Calculated properties

1. Ag1 La1 Si2 (Cmcm): DFT-r2SCAN bulk modulus K 93 GPa
2. Nb1 O4 Sc1 (Cmmm): DFT-HSE06 computed minimum direct band gap 3.73 eV, computed band gap including spin-orbit coupling 3.63 eV; vs measured: Nb1 O4 Sc1 (P2/c): optical gap 4.8 eV (from a fit with excitons, not a Tauc plot, at room temperature, by diffuse reflectance, on a powder); Nb1 O4 Sc1 (monoclinic wolframite-type, P2/c): band gap 4.8 eV (powder, UV-vis diffuse reflectance)
3. C13H12AgN3O3 (P-1): r2SCAN+rVV10 heat of formation -0.19 eV per atom
4. Ba3 Pt2 Sb3 (Cmcm): r2SCAN+rVV10 mean Bader effective charge Q_B of Ba 1.24 e, mean Bader effective charge Q_B of Pt -1.18 e, mean Bader effective charge Q_B of Sb -0.45 e
5. C10H10Cl6N2Os (Ibam): r2SCAN+rVV10 mean Bader atomic volume of nitrogen 13.4 Å³, mean Bader atomic volume of hydrogen 4.5 Å³, mean Bader atomic volume of osmium 13.6 Å³, mean Bader atomic volume of carbon 10.3 Å³, mean Bader atomic volume of chlorine 27.9 Å³
6. Rb3Cr(O2)4 (I-42m): DFT-r2SCAN fully spin-polarised energy range at the top of the valence band 0.00 eV, opposite-spin conduction band edge above the CBM 0.03 eV
7. As2 Ca1 Pd2 Sr1 (P-3m1): DFT-r2SCAN (remark: metallic, and in good metals electrons carry most of the heat) bulk-to-shear modulus ratio 2.41, longitudinal sound velocity v_L 4.35 km/s, shear sound velocity 2.25 km/s, average sound velocity 2.52 km/s, Debye temperature 265 K, lower limit of lattice thermal conductivity 0.62 W/mK
8. Ge1 Na2 Se4 Zr1 (P2/m): DFT-r2SCAN principal EFG component V_zz at the Zr site -6.02 ×10²¹ V/m², Zr quadrupolar asymmetry parameter η_Q 0.10, abs(C_Q) for Zr 25.6 MHz, highest NQR transition frequency for Zr 7.67 MHz, principal EFG component V_zz at the Ge site 1.79 ×10²¹ V/m², Ge quadrupolar asymmetry parameter η_Q 0.01
9. Ba2 In1 Ir1 N1 (P4/mmm), 193Ir Mössbauer parameters: r2SCAN+rVV10 Ir Mössbauer isomer shift with respect to iridium metal 1.67 mm/s
10. La6 Pt13 Zn4 (Im-3m): DFT-r2SCAN unscreened Drude plasma energy 2.62 eV, lowest plasmon energy 12.49 eV, α_s (opaque sample) 45 %, visible light transmission (VLT) through a 10 nm film 29 %, average interband dielectric loss factor ε″ over the 800–2500 nm band 40
11. Mo1 O3 (P63): DFT-r2SCAN Mo 4d electron count per atom (filled states) 3.3, mean energy of the filled molybdenum 4d states measured from the valence band edge -3.91 eV, O 2p electron count per atom (filled states) 4.7, mean energy of the filled oxygen 2p states measured from the valence band edge -2.25 eV
12. CsAgYCl6 (C2): r2SCAN+rVV10 heat of formation -1.90 eV per atom
13. Ag2 La1 Zn3 (Cmcm): DFT-r2SCAN real part of the dielectric function at 633 nm -8.7, imaginary part of the dielectric constant at a wavelength of 633 nm 20
14. Pd5 Sb1 Te1 (P4/mmm): DFT-r2SCAN Drude plasma frequency 5.27 eV, √⟨v_F²⟩ 5.57 ×10⁵ m/s, ρλ 10.4 ×10⁻¹⁶ Ω m², plasma frequency along the direction where it is lowest 4.78 eV, maximum Drude plasma frequency 5.50 eV, ρ × λ (best axis) 9.43 ×10⁻¹⁶ Ω m²
15. In1 O4 Ta1 (Cmmm): DFT-r2SCAN m_h* along a 1.9 mₑ, hole effective mass along c 2.0 mₑ, effective hole mass parallel to b 2.3 mₑ
16. Ca2 Rh1 Zn6 (P-3m1): DFT-r2SCAN mean Bader atomic volume of calcium 13.6 Å³, mean Bader atomic volume of rhodium 24.3 Å³, mean Bader atomic volume of zinc 18.2 Å³
17. Co1 Ni3 Rh3 (P63/m): DFT-r2SCAN abs(C_Q) for Ni 5.44 MHz, highest NQR transition frequency for Ni 2.96 MHz, principal EFG component V_zz at the Rh site 1.48 ×10²¹ V/m², Rh quadrupolar asymmetry parameter η_Q 0.71
18. Ba6 N2 Sn1 (C2/c): r2SCAN+rVV10 principal EFG component V_zz at the Sn site 4.93 ×10²¹ V/m², Sn quadrupolar asymmetry parameter η_Q 0.10, principal EFG component V_zz at the N site -1.64 ×10²¹ V/m², N quadrupolar asymmetry parameter η_Q 0.38, abs(C_Q) for N 0.812 MHz, highest NQR transition frequency for N 0.686 MHz
19. O12 Sr3 Ta4 (Im-3): DFT-r2SCAN modulus of rigidity (G) 111 GPa, Young's modulus E 280 GPa, Poisson's ratio σ 0.26, density 7.68 g/cm^3, bulk modulus 193 GPa, elastic anisotropy index Aᵁ 0.48
20. Ca4 K2 O16 Si4 U1 (P-1): DFT-r2SCAN K 3p electron count per atom (filled states) 6.0, mean energy of the filled potassium 3p states measured from the valence band edge -12.11 eV, U 6d electron count per atom (filled states) 1.7, mean energy of the filled uranium 6d states measured from the valence band edge -3.45 eV, U 5f electron count per atom (filled states) 2.5, mean energy of the filled uranium 5f states measured from the valence band edge -1.96 eV
21. As1 Pt8 (I4/mmm): DFT-r2SCAN computed band gap including spin-orbit coupling 0.00 eV
22. CoS (P4/nmm): r2SCAN+rVV10 ε″ (interband, 3 eV) 8.6, ε″ (interband, 5 eV) 2.2
23. Co4 Sc1 Ta1 (F-43m): DFT-r2SCAN closest Co–Co contact distance 2.40 Å, Sc–Co nearest-neighbor distance 2.82 Å, Ta–Co nearest-neighbor distance 2.82 Å
24. Ga1 Ta1 Y1 (P4/nmm): DFT-r2SCAN width of the hyperbolic frequency range 0.11 eV, average interband dielectric loss factor ε″ over the 800–2500 nm band 27